{"formula": "perovskite potassium trifluoronickelate", "xc": "r2SCAN+D4", "isotropic shear modulus [GPa]": 46.3, "isotropic Young's modulus [GPa]": 118, "isotropic Poisson's ratio": 0.275, "elastic constant C11 [GPa]": 168, "elastic constant C12 [GPa]": 47.0, "elastic constant C13 [GPa]": 47.0, "experimental value": "shear modulus 45.6 GPa (perovskite, 298 K, Hill average of measured single-crystal constants, ultrasonic pulse), Poisson's ratio 0.273 (cubic perovskite, 298 K, Hill average of measured single-crystal elastic constants, ultrasonic pulse)"}
{"formula": "sodium bromate", "sg": "P213", "xc": "BEEF-vdW", "isotropic shear modulus [GPa]": 15.0, "isotropic Young's modulus [GPa]": 37.2, "isotropic Poisson's ratio": 0.242, "elastic constant C11 [GPa]": 44.9, "elastic constant C12 [GPa]": 13.7, "elastic constant C13 [GPa]": 13.7, "experimental value": "shear modulus 16.69 GPa (cubic, single crystal, 300 K, Hill average of single-crystal constants, adiabatic, ultrasonic pulse), Poisson's ratio 0.265 (cubic, single crystal, 298 K, Hill average of single-crystal constants, adiabatic, ultrasonic pulse), C11 54.5 GPa (cubic, single crystal, 298 K), C12 19.1 GPa (cubic, single crystal, 298 K)"}
{"formula": "chalcopyrite silver selenogallate", "xc": "LDA", "isotropic shear modulus [GPa]": 20.4, "isotropic Young's modulus [GPa]": 55.6, "isotropic Poisson's ratio": 0.363, "elastic constant C11 [GPa]": 87.6, "elastic constant C12 [GPa]": 60.5, "elastic constant C13 [GPa]": 58.3, "experimental value": "C11 80.1 GPa (inelastic neutron scattering), C12 51.6 GPa (inelastic neutron scattering), C13 52.6 GPa (inelastic neutron scattering)"}
{"formula": "lithium azide", "sg": "C2/m", "xc": "LDA", "isotropic shear modulus [GPa]": 25.8, "isotropic Young's modulus [GPa]": 65.8, "isotropic Poisson's ratio": 0.275, "elastic constant C11 [GPa]": 92.4, "elastic constant C12 [GPa]": 26.8, "elastic constant C13 [GPa]": 25.6}
{"formula": "BeAlSiO4(OH)", "sg": "P21/c", "xc": "r2SCAN+D3", "isotropic shear modulus [GPa]": 102, "isotropic Young's modulus [GPa]": 252, "isotropic Poisson's ratio": 0.237, "elastic constant C11 [GPa]": 301, "elastic constant C12 [GPa]": 87.9, "elastic constant C13 [GPa]": 106}
{"formula": "chromite (FeCr2O4)", "xc": "revPBE", "isotropic shear modulus [GPa]": 67.8, "isotropic Young's modulus [GPa]": 179, "isotropic Poisson's ratio": 0.321, "elastic constant C11 [GPa]": 234, "elastic constant C12 [GPa]": 134, "elastic constant C13 [GPa]": 134, "experimental value": "shear modulus 104.9 GPa (chromite, spinel, single crystal, 298 K), C11 322.5 GPa (chromite, single crystal, 298 K), C12 144 GPa (chromite, spinel, single crystal, 298 K)"}
{"formula": "Mo2N", "sg": "I41/amd", "xc": "LAK", "isotropic shear modulus [GPa]": 88.4, "isotropic Young's modulus [GPa]": 241, "isotropic Poisson's ratio": 0.364, "elastic constant C11 [GPa]": 545, "elastic constant C12 [GPa]": 150, "elastic constant C13 [GPa]": 216, "experimental value": "Mo2N (fcc, Fm-3m): Young's modulus 401 GPa (film, nanoindentation)"}
{"formula": "spinel zinc gallium oxide", "xc": "SCAN", "isotropic shear modulus [GPa]": 88.3, "isotropic Young's modulus [GPa]": 231, "isotropic Poisson's ratio": 0.309, "elastic constant C11 [GPa]": 273, "elastic constant C12 [GPa]": 167, "elastic constant C13 [GPa]": 167, "experimental value": "Young's modulus 227 GPa (polycrystal)"}
{"formula": "rock-salt barium monosulfide", "sg": "Fm-3m", "xc": "r2SCANh", "isotropic shear modulus [GPa]": 26.2, "isotropic Young's modulus [GPa]": 65.8, "isotropic Poisson's ratio": 0.255, "elastic constant C11 [GPa]": 98.6, "elastic constant C12 [GPa]": 17.7, "elastic constant C13 [GPa]": 17.7}
{"formula": "AlB2-type chromium diboride", "sg": "P6/mmm", "xc": "rVV10", "isotropic shear modulus [GPa]": 187, "isotropic Young's modulus [GPa]": 453, "isotropic Poisson's ratio": 0.208, "elastic constant C11 [GPa]": 601, "elastic constant C12 [GPa]": 139, "elastic constant C13 [GPa]": 113, "experimental value": "shear modulus 175 GPa (single crystal, 300 K, rectangular parallelepiped resonance), Young's modulus 540 GPa, Poisson's ratio 0.207 (300 K, Hill average of measured elastic constants), C11 583.7 GPa (single crystal, 300 K, rectangular parallelepiped resonance), C12 117.3 GPa (single crystal, 300 K, rectangular parallelepiped resonance), C13 119.7 GPa (single crystal, 300 K, rectangular parallelepiped resonance)"}
{"formula": "hexagonal rhenium diboride", "sg": "P63/mmc", "xc": "r2SCANh", "isotropic shear modulus [GPa]": 300, "isotropic Young's modulus [GPa]": 706, "isotropic Poisson's ratio": 0.178, "elastic constant C11 [GPa]": 694, "elastic constant C12 [GPa]": 170, "elastic constant C13 [GPa]": 126, "experimental value": "shear modulus 276 GPa (polycrystal, 300 K, resonant ultrasound spectroscopy), Young's modulus 712 GPa (polycrystal, nanoindentation), Poisson's ratio 0.21 (hexagonal ReB2 type, 295 K, resonant ultrasound spectroscopy), C11 674 GPa (hexagonal ReB2 type, 295 K, resonant ultrasound spectroscopy), C12 192 GPa (hexagonal ReB2 type, 295 K, resonant ultrasound spectroscopy), C13 185 GPa (295 K, resonant ultrasound spectroscopy)"}
{"formula": "apatite pentacalcium fluoride triphosphate", "xc": "SCAN", "isotropic shear modulus [GPa]": 49.6, "isotropic Young's modulus [GPa]": 127, "isotropic Poisson's ratio": 0.283, "elastic constant C11 [GPa]": 162, "elastic constant C12 [GPa]": 52.8, "elastic constant C13 [GPa]": 65.1, "experimental value": "shear modulus 46.4 GPa (fluorapatite, mineral, ultrasonic), Young's modulus 120 GPa (apatite, powder, natural mineral, isotropic compact, extrapolated from high pressure to full density, ultrasonic wave propagation), Poisson's ratio 0.28 (apatite, powder, natural mineral, isotropic compact, extrapolated from high pressure to full density, ultrasonic wave propagation), C11 139 GPa (apatite), C12 46 GPa (fluorapatite, 298 K), C13 63.11 GPa (ultrasonic)"}
{"formula": "terbium(III) nitride", "sg": "Fm-3m", "xc": "r2SCAN+D4", "isotropic shear modulus [GPa]": 132, "isotropic Young's modulus [GPa]": 315, "isotropic Poisson's ratio": 0.198, "elastic constant C11 [GPa]": 360, "elastic constant C12 [GPa]": 80.7, "elastic constant C13 [GPa]": 80.7}
{"formula": "NaVSi2O6", "sg": "C2/c", "xc": "MS2", "isotropic shear modulus [GPa]": 70.9, "isotropic Young's modulus [GPa]": 179, "isotropic Poisson's ratio": 0.263, "elastic constant C11 [GPa]": 217, "elastic constant C12 [GPa]": 91.9, "elastic constant C13 [GPa]": 59.0}
{"formula": "smithsonite (zinc(II) carbonate)", "sg": "R-3c", "xc": "LDA", "isotropic shear modulus [GPa]": 62.3, "isotropic Young's modulus [GPa]": 164, "isotropic Poisson's ratio": 0.318, "elastic constant C11 [GPa]": 293, "elastic constant C12 [GPa]": 133, "elastic constant C13 [GPa]": 96.9}
{"formula": "NaCl-type ytterbium(III) phosphide", "xc": "BEEF-vdW", "isotropic shear modulus [GPa]": 36.2, "isotropic Young's modulus [GPa]": 90.7, "isotropic Poisson's ratio": 0.254, "elastic constant C11 [GPa]": 153, "elastic constant C12 [GPa]": 15.8, "elastic constant C13 [GPa]": 15.8, "experimental value": "C11 270.3 GPa (NaCl structure, single crystal, Brillouin scattering), C12 150.4 GPa (NaCl structure, single crystal, Brillouin scattering)"}
{"formula": "iron(III) oxychloride", "sg": "Pmmn", "xc": "r2SCAN+U+rVV10", "isotropic shear modulus [GPa]": 28.5, "isotropic Young's modulus [GPa]": 70.3, "isotropic Poisson's ratio": 0.234, "elastic constant C11 [GPa]": 159, "elastic constant C12 [GPa]": 54.5, "elastic constant C13 [GPa]": 15.1}
{"formula": "orthorhombic calcium zirconium trioxide", "xc": "PBE", "isotropic shear modulus [GPa]": 86.9, "isotropic Young's modulus [GPa]": 218, "isotropic Poisson's ratio": 0.257, "elastic constant C11 [GPa]": 285, "elastic constant C12 [GPa]": 83.5, "elastic constant C13 [GPa]": 106, "experimental value": "Young's modulus 180 GPa (ceramic)"}
{"formula": "thiospinel zinc thiochromite", "xc": "revPBE", "isotropic shear modulus [GPa]": 39.3, "isotropic Young's modulus [GPa]": 102, "isotropic Poisson's ratio": 0.290, "elastic constant C11 [GPa]": 124, "elastic constant C12 [GPa]": 58.8, "elastic constant C13 [GPa]": 58.8}
{"formula": "clinopyroxene LiCrGe2O6", "sg": "P21/c", "xc": "HSE06", "isotropic shear modulus [GPa]": 64.3, "isotropic Young's modulus [GPa]": 161, "isotropic Poisson's ratio": 0.248, "elastic constant C11 [GPa]": 203, "elastic constant C12 [GPa]": 84.5, "elastic constant C13 [GPa]": 65.5}
{"formula": "CsCl-type MgAg", "xc": "revPBE+D3", "isotropic shear modulus [GPa]": 37.1, "isotropic Young's modulus [GPa]": 96.2, "isotropic Poisson's ratio": 0.295, "elastic constant C11 [GPa]": 99.5, "elastic constant C12 [GPa]": 67.7, "elastic constant C13 [GPa]": 67.7, "experimental value": "C11 84 GPa (B2, single crystal, 298 K), C12 59.3 GPa (beta', single crystal, 77 K)"}
{"formula": "dipotassium magnesium dicarbonate", "sg": "R-3m", "xc": "r2SCANh", "isotropic shear modulus [GPa]": 28.3, "isotropic Young's modulus [GPa]": 74.1, "isotropic Poisson's ratio": 0.309, "elastic constant C11 [GPa]": 182, "elastic constant C12 [GPa]": 55.8, "elastic constant C13 [GPa]": 31.8}
{"formula": "ilmenite-type magnesium titanium trioxide", "xc": "r2SCAN+rVV10", "isotropic shear modulus [GPa]": 96.6, "isotropic Young's modulus [GPa]": 246, "isotropic Poisson's ratio": 0.275, "elastic constant C11 [GPa]": 350, "elastic constant C12 [GPa]": 149, "elastic constant C13 [GPa]": 95.3}
{"formula": "perovskite barium metastannate", "xc": "LDA", "isotropic shear modulus [GPa]": 104, "isotropic Young's modulus [GPa]": 257, "isotropic Poisson's ratio": 0.242, "elastic constant C11 [GPa]": 312, "elastic constant C12 [GPa]": 93.4, "elastic constant C13 [GPa]": 93.4, "experimental value": "shear modulus 99.9 GPa (cubic, ceramic, 298 K, about 95% dense), Young's modulus 244 GPa (powder, ultrasonic pulse-echo), Poisson's ratio 0.221 (polycrystal, 95% dense, ultrasonic pulse-echo)"}